Simulation summary

Within hybrid DFT (HSE06), a neutral S vacancy (4-fold site) in NaCdSbS3 (space group C2/c) (24-atom cell) is found to have a calculated largest energy gap near the Fermi level of 1.673 eV and a calculated E_gap (HOMO-LUMO) of 1.673 eV.
YCo4Sn6 (space group I-42m, #121) was studied in MACE-MPA-0 (machine-learned potential), where its ΔEf equals -0.24 eV/atom.
Within DFT (r2SCAN), Sc10Ag8TlCd (space group I4/mmm, #139) is found to have a ΔEf of -0.30 eV/atom.
CaZnPtGe2 (100) (space group I-4m2, #119) (film 4.2 angstroms in thickness) was studied in BEEF-vdW, where its work function equals 3.84 eV.
Within HISS+SOC, BaMgAgGe2 (space group I-4m2) is found to have a DOS within ~0.2 eV of EF of 0.220 states/eV per atom.
The neutral V_La defect (next to 1 S, 2 Se and 3 Te) in La4Te2SeS (space group P2/m, #10) (32-atom simulation cell) was studied in hybrid DFT (HSE06), where its DOS within ~0.4 eV of EF equals 0.362 states/eV per atom.
Within PET-MAD-S 1.6 (machine-learned potential), Sc5Pt4Ga (space group P4/mmm, #123) (remark: without LO-TO splitting) is found to have a highest Γ-point phonon frequency of 269 cm^-1.
Within DFT (r2SCAN), the Sn_S defect in germanium disulphide (space group P4_2/nmc, #137) (site fraction 1/16) (remark: doubtful: it includes the strain energy of another functional's geometry) is found to have an energy of substitution of 1.22 eV.
CoNiCu (space group P4/nmm, #129) was studied in DFT-LDA, where its net magnetic moment μ equals 0.67 μB per atom.
A neutral Ta-on-Nb antisite in TaNbC (space group P3m1) (27-atom cell, from the pure elements) was studied in DFT (r2SCAN), where its formation enthalpy equals -0.13 eV.
Within hybrid DFT (HSE06), the (010) surface of Ba2PdPH (space group P21/m) (8.8 Å film) is found to have a conduction band minimum below the vacuum level of 1.27 eV.
Within optB88-vdW, Mg12CSe11 (space group R3) (far pair) is found to have a total spin moment ms of the cell of 4 μ_B and a maximum site-projected spin moment of 1.257 μ_B.
Within r²SCAN+D3(BJ), In3GaTe2S2 (space group Pm) is found to have an average electron effective mass of 0.16 m₀.
Within DFT-LDA, the (010) surface of BaO3 (space group Aea2) (14.3 Å film) is found to have a calculated band gap Eg of 2.14 eV.
Within PBEsol+SOC, the (110) surface of CeAl (space group Cmcm) (8.6 Å film) is found to have a net magnetic moment μ of 0.41 μB per atom.
Within hybrid DFT (HSE06), inverse Heusler Fe2CoGe (110) (film 8.0 angstroms in thickness) is found to have a work function of 4.63 eV.
Within hybrid DFT (HSE06), InAl4As3Sb2 (010) (space group Imm2, #44) (film 8.4 angstroms in thickness) is found to have a calculated minimum direct band gap of 1.801 eV.
Within DFT (PBEsol), L21 ZrCo2Al (110) (film 8.5 angstroms in thickness) is found to have an average nearest-neighbor distance of 2.504 Å, a distance between the top and bottom atomic planes of the slab of 6.512 Å and a min. internuclear distance of 2.426 Å.
Within DFT (r2SCAN), the (110) surface of Y4HfRh5 (space group P4/mmm) (9.4 Å film) is found to have a work function of 3.64 eV.
Within DFT (r2SCAN), the neutral V_P defect (6-fold site) in CaRu6P4 (space group P-6m2, #187) (33-atom simulation cell) is found to have an average outward movement of the atoms coordinating the defect site of 0.007 Å and a maximum host-atom displacement of 0.056 Å.
The H_O defect (3-fold site) in M-yttrium orthotantalate (space group C2/c, #15) (site fraction 1/16) was studied in DD-PBE0, where its calculated largest energy gap near the Fermi level equals 3.879 eV, its calculated E_gap (HOMO-LUMO) equals 2.300 eV and its total spin moment ms of the cell equals 1 μ_B. Experiment gives undoped YTaO4 (C2/c) a band gap of 5.0 eV (transmittance).
The S_Se defect in Ga2SiSe (space group I-42d, #122) (site fraction 1/16) was studied in DFT (r2SCAN), where its calculated largest energy gap near the Fermi level equals 1.363 eV and its calculated E_gap (HOMO-LUMO) equals 1.363 eV.
Within r²SCAN+D3(BJ)-ATM, the neutral Li_i defect in Y6ScGaN8 (space group R-3m, #166) (48-atom simulation cell) is found to have a calculated largest energy gap near the Fermi level of 0.803 eV and a calculated E_gap (HOMO-LUMO) of 0.000 eV.
A 2D form of Hf2PtS3Se3 (space group Cm, #8) (number of layers: 2) was studied in r²SCAN+rVV10, where its energy of cleavage equals 0.35 J/m^2.